First-principles data

Compound & Symmetry & Case & Method & Remark & Result & experiment \\
\hline
H$_{30}$Si$_{14}$C$_{6}$O$_{25}$ & P$\bar{6}$, No. 174 & - & r²SCAN+rVV10 & - & E$_{form}$ -1.60 eV/atom & - \\
Cs3AuPbGe3 & Pmm2 & - & r²SCAN+rVV10 & - & E$_{form}$ -0.33 eV/atom & - \\
As2 B1 Li3 Se8 & P$\bar{4}$, No. 81 & - & QSGW with the vertex & - & vertex-corrected QSGW band gap 2.35 eV; vertex-corrected QSGW direct band gap 2.38 eV & - \\
Ca2 Li2 Mg1 O4 & R$\bar{3}$m, No. 166 & - & r²SCAN & - & calculated E$_{g}$ (direct) 5.42 eV & - \\
NaZn2InTe4 & I-42m & - & r²SCAN & - & mass density 4.91 g/cc; crystal binding energy relative to isolated atoms 2.55 eV/atom & - \\
F3 Ru1 S1 & Cc, No. 9 & - & r²SCAN & - & E$_{form}$ -1.42 eV/atom & - \\
B4 Ca2 Mo1 Ru3 & P2/m, No. 10 & - & r²SCAN & - & E$_{form}$ -0.32 eV/atom & - \\
Ba2InNbO6 & Fm-3m & - & G0W0 from r²SCAN & - & minimum direct gap from r²SCAN-based G₀W₀ 5.53 eV; lowest direct bandgap relative to the fundamental bandgap (one-shot GW from r2SCAN) 0.06 eV & - \\
H7 Ir1 Mg2 & Fm$\bar{3}$m, No. 225 & - & PBE & - & cell volume per atom 7.4 Å^3/atom & - \\
Li3Ni4Al3O10 & P2/m & - & r²SCAN+U & - & E$_{form}$ -2.31 eV/atom & - \\
Ca2SnS4 & Pnma & - & r²SCANh & - & calculated E$_{g}$ (direct) 3.51 eV; mass density 2.89 g/cc & density = 2.9256 g/cm³ (orthorhombic, calculated from X-ray cell) \\
Bi1 Ir1 Se1 & Pca2$_{1}$, No. 29 & - & r²SCAN & - & magnetic moment 0.00 μB/atom & - \\
Ba2 Cd2 K1 Pb4 & Cmcm, No. 63 & spin polarization neglected & r²SCAN & - & cell volume per atom 37.3 Å^3/atom & - \\
Be5 Mn9 Si13 & I4mm, No. 107 & - & r²SCAN & the magnetic order is undecided & magnetic moment 0.02 μB/atom & - \\
Sc2BeSi2 & P4/mbm & - & PBE & - & cell volume per atom 16.3 Å^3/atom & - \\
Eu$_{2}$ReC$_{3}$H & Immm, No. 71 & - & r²SCAN & - & highest magnetic moment on any atom 6.42 Bohr magnetons; spontaneous magnetization 0.00 T; magnitude of the spin polarisation P at the Fermi energy 0.0 %; energetic preference for ferromagnetism over the lowest-lying alternative ordering -22 meV per magnetic atom & - \\
Ni9 W1 Zr2 & P$\bar{4}$m2, No. 115 & - & r²SCAN & - & G-modulus 97 GPa; Young's modulus 251 GPa & - \\
La2 Mg1 Ni3 & P6$_{3}$/mmc, No. 194 & - & r²SCAN & - & magnetic moment 0.00 μB/atom & - \\
LiRh2Ga & Fm-3m & - & r²SCAN & - & magnetic moment 0.00 μB/atom & - \\
H1 O2 Sc1 & Cmc2$_{1}$, No. 36 & - & r²SCAN+rVV10 & - & calculated band gap E$_{g}$ 4.99 eV & - \\
Cr1 Mn3 S4 & Pmn2$_{1}$, No. 31 & - & r²SCAN & - & cell volume per atom 21.1 Å^3/atom & - \\
Sb2 Sr2 Zn1 & Pmma, No. 51 & - & r²SCAN+rVV10 & - & E$_{form}$ -0.98 eV/atom & - \\
CsTh2Se6 & Immm & - & r²SCAN+rVV10 & - & cell volume per atom 30.6 Å^3/atom & - \\
CsCrF4 & P-62m & - & r²SCAN+U & - & current spin polarization P (maximized over direction) 0.0 %; maximum altermagnetic spin splitting 0.00 eV; average altermagnetic (AM) splitting of opposite-spin bands 0.000 eV & - \\
Re1 Si8 W3 & P4/mmm, No. 123 & - & r²SCAN & - & magnetic moment 0.00 μB/atom & - \\
Ba5 In3 & I4/mcm, No. 140 & - & r²SCAN+rVV10 & - & highest magnetic moment on any atom 0.35 Bohr magnetons; spontaneous magnetization 0.02 T; magnitude of the spin polarisation P at the Fermi energy 63 %; energetic preference for ferromagnetism over the lowest-lying alternative ordering 68 meV per magnetic atom & - \\
B2 Lu1 Ru3 & P6/mmm, No. 191 & - & r²SCAN & - & mass density 10.75 g/cc; DOS at E$_{F}$ 0.57 per eV per atom & - \\
Fe2 O7 Sr4 & C2/m, No. 12 & - & r²SCAN+U & - & mass density 5.15 g/cc & - \\
Li2 Ni1 O4 V1 & Cm, No. 8 & - & r²SCAN & - & mass density 4.58 g/cc; energy above the lowest-energy combination of other phases 100 meV atom⁻¹; crystal binding energy relative to isolated atoms 5.12 eV/atom & - \\
alpha-CoSO$_{4}$ & - & - & r²SCAN+U & - & cell volume per atom 11.2 Å^3/atom & CoSO4 (Pnma): volume = 11.45 Å³/atom (diffraction) \\
Al1 Ga1 Sc6 & P$\bar{6}$m2, No. 187 & - & PBE & - & mass density 3.53 g/cc; energy above the lowest-energy combination of other phases 17 meV atom⁻¹; crystal binding energy relative to isolated atoms 4.15 eV/atom; DOS at E$_{F}$ 1.37 per eV per atom & - \\
Br6 Rb3 Y1 & R3, No. 146 & - & r²SCAN0 & - & calculated E$_{g}$ (direct) 6.79 eV; mass density 3.31 g/cc & - \\